At the GGA-PBE level, Pb3ZrHf2O9 (space group P-3m1) shows a lowest zone-center optical phonon frequency (negative if imaginary) of -127.0 1/cm.
At the rSCAN level, rock-salt ZrN (space group Fm-3m) (-2.4% [001] uniaxial strain) shows an electronic DOS in a window of about ±0.2 eV centered on the Fermi energy of 0.310 states/eV per atom, an average electron speed at the Fermi level of 10.63 10⁵ m/s, a strain energy of 12.30 meV atom⁻¹ and an applied uniaxial stress (σ > 0 for tension) of -13.84 GPa.
At the GGA-PBE level, PdCrO2 (space group C2/m) (-1.5% [010] uniaxial strain) (remark: doubtful: the average over energy may be far from the value at the Fermi level itself, and can even change the other way) shows an electronic DOS in a window of about ±0.4 eV centered on the Fermi energy of 0.337 states/eV per atom.
According to DFT-LDA, RuNbSe4 (space group P-6m2) (remark: doubtful: it includes the strain energy of another functional's geometry) has an enthalpy of formation of -0.5 eV/atom.
At the PET-OMAD-S (machine-learned potential) level, W2MoSi6 (space group C222) (remark: without LO-TO splitting) shows a highest optical phonon frequency at Γ of 411 1/cm.
At the DFT-LDA level, 3R-WS2 (space group R3m) (-1% [0001] uniaxial strain) shows a mean atomic volume of 17 Å³/atom. Experimentally, unstrained WS2 (R3m) has a volume of 17.74 Å³/atom (diffraction).
At the r²SCAN level, PtNiSi2 (space group Pmc21) (+3% biaxial strain in the (100) plane) shows an electronic DOS in a window of about ±0.2 eV centered on the Fermi energy of 0.275 states/eV per atom.
At the DFT-LDA level, In3B5N8 (space group P3m1) shows an enthalpy of formation of 0.0 eV/atom.
According to PET-OMat-S+D3(BJ) (machine-learned potential), ordered Rb0.5K0.5LaS2 (space group C2/m) has a lowest zone-center optical phonon frequency (negative if imaginary) of 71.27 1/cm.
At the PET-OMat-S (machine-learned potential) level, half-Heusler TbNiSb shows a longitudinal wave velocity of the polycrystalline aggregate of 4.482 km/s, a shear sound speed (polycrystalline) of 2.628 km/s and a Debye temperature from elastic constants of 311.9 K.
According to r2SCAN+rVV10, MnFe2Co4Ni5 (space group Pmmm) (+3.6% strain along the [001] axis, no transverse cell relaxation) has a magnetic moment of 1.6 μB/atom.
According to GGA-PBE, HfTiO4 (space group P-4m2) (remark: doubtful) has an electron band mass of 1.13 m0.